We ran PBEsol on HgP₂ in No. 33 (remark: without LO-TO splitting) and found that its top optical phonon is 457 cm⁻¹. We ran HSE12 on BaAu2Ga2 in I4/mmm and found that its density of states within about 0.2 eV of the Fermi level is 0.428 states/eV per atom. We ran mBEEF on TaW₂B₆ in No. 166 (-1.5% uniaxial strain along [11-20], other dimensions held) and found that its density of states within about 0.2 eV of the Fermi level is 0.296 states/eV per atom, its energy relative to the unstrained cell is 4.225 meV/atom and its uniaxial stress, positive in tension is -10.26 GPa. When CuPtSb in No. 216 is calculated with PET-MAD-S 1.6 (machine-learned potential), the bulk modulus is 119 GPa. We ran PBEsol on Ca₃ZnAl₃Ga₂ in No. 189 and found that its elastic constant C33 is 86.39 GPa, its elastic constant C44 is 60.07 GPa, its Poisson's ratio (Hill average) is 0.212, its longitudinal speed of sound in a polycrystal is 5.492 km/s, its transverse speed of sound in a polycrystal is 3.319 km/s and its elastic Debye temperature is 397.6 K. When ScPO₄ in No. 14 (on the lattice of ScSbO4) is calculated with DSH, the calculated band gap is 4.8 eV. In the lab, unstrained ScPO4 (I41/amd) shows an optical gap of 7.0 eV (single crystal, excitonic). When HgSc₂Se₂Te₂ in No. 5 (-1.5% biaxial strain in the (001) plane) is calculated with r²SCAN, the calculated smallest direct gap is 1.476 eV. We ran r²SCAN on Cr₆AlGa₂C₃ in No. 12 (remark: doubtful) and found that its volume is 12 Å³ per atom. We ran HSEsol on AuAg₂Zn in No. 119 and found that its calculated band gap is 0.0 eV. When NaLiSrSiO₄ in No. 82 is calculated with vdW-DF2, the volume is 13 Å³ per atom. When LuAu₂GaS₄ in No. 82 is calculated with r²SCAN (remark: without LO-TO splitting), the top optical phonon is 345 cm⁻¹. We ran r²SCAN on HfAs in No. 160 and found that its volume is 20 Å³ per atom. When Hf₄NiCu in No. 123 is calculated with PBEsol (remark: without LO-TO splitting), the top optical phonon is 170 cm⁻¹. When LaLuPt₂ in No. 38 is calculated with PET-MAD-S 1.6 (machine-learned potential) (remark: without LO-TO splitting), the top optical phonon is 132 cm⁻¹. We ran MACE-MPA-0 (machine-learned potential) on ScAlO3 in R-3c and found that its energy of formation is -3.3 eV per atom. When Y₃Co₂Ga in No. 123 (-0.75% biaxial strain in the (001) plane) is calculated with HLE17, the density of states within about 0.2 eV of the Fermi level is 0.526 states/eV per atom, the spin polarisation near the Fermi level is -5.86 % and the largest spin moment on one atom is 1.511 μB. We ran TASK on HfHgSe₂ in No. 156 and found that its hole mass (harmonic mean over directions) is 1.060 m_e. We ran LDA on CaF₂ in No. 136 and found that its volume is 15 Å³ per atom. When CaF2 (Fm-3m) is measured, the volume is 13.58 Å³/atom (diffraction). When Na₂CuAs in No. 63 (+2% uniaxial strain along [001], other dimensions held) is calculated with HSE06, the mean distance to the nearest neighbour is 2.676 Å, the shortest distance from As to its first shell of neighbours is 2.343 Å and the longest distance from As to its first shell of neighbours is 2.343 Å. We ran r2SCAN+rVV10 on NaY₂AgSe₄ in No. 10 (-2% uniaxial strain along [010]) and found that its calculated band gap is 1.8 eV. We ran LDA on HfWS₂Te₂ in No. 187 and found that its shear modulus (Hill average) is 27.23 GPa, its Young's modulus (Hill average) is 69.08 GPa, its elastic constant C11 is 147.2 GPa, its elastic constant C12 is 46.66 GPa, its elastic constant C13 is 18.71 GPa and its elastic constant C33 is 52.39 GPa. When In₂AlGaS₄ in No. 8 (+1% biaxial strain in the (010) plane) is calculated with r²SCAN, the longest distance from S to its first shell of neighbours is 2.312 Å and the strain normal to the (010) plane is -0.362 %. When PdRh2Ga3 in P4/mmm is calculated with rSCAN, the volume is 14 Å³ per atom. We ran r²SCAN on RhCu₃ in No. 187 and found that its lattice constant a is 2.596 Å, its lattice constant c is 8.390 Å, its density is 9.955 g/cm³ and its mean distance to the nearest neighbour is 2.541 Å.